Calculated properties

LiCd12Zn3HTe15 in R3m / HSEsol / volume 31.7 Å³ per atom
TlSr₅Zn₁₂O₁₈ in Pm / HSE06 hybrid DFT / volume 12.5 Å³ per atom
AgMg2ScS4 in Cmmm / r2SCAN meta-GGA / volume 18.6 Å³ per atom
C4S6 in P21/c / r2SCAN+rVV10 / volume 19.0 Å³ per atom [expt.: volume = 19.62 Å³/atom (293 K, diffraction)]
Ti₃CN₂ in Immm / r2SCAN meta-GGA / volume 9.7 Å³ per atom
In2Se2S in I41/amd / r2SCAN+rVV10 / volume 26.7 Å³ per atom
NbNi₃ in Pmmn / r2SCAN meta-GGA / volume 12.0 Å³ per atom [expt.: volume = 12.32 Å³/atom (diffraction)]
CrMoN₂ in P6₃/mmc / r2SCAN meta-GGA / volume 9.6 Å³ per atom
Sr₂Mg₂Sb₂Te in R3̄m / r2SCAN+rVV10 / volume 32.0 Å³ per atom
Cs₃Ba(PO₄)Te in Pmc2₁ / HSE06 hybrid DFT / volume 27.3 Å³ per atom
TaMo₂N₄ in P6₃/mmc / r2SCAN meta-GGA / volume 11.2 Å³ per atom
Sr₃Sb₂O₆ in R3̄ / r2SCAN meta-GGA / volume 17.5 Å³ per atom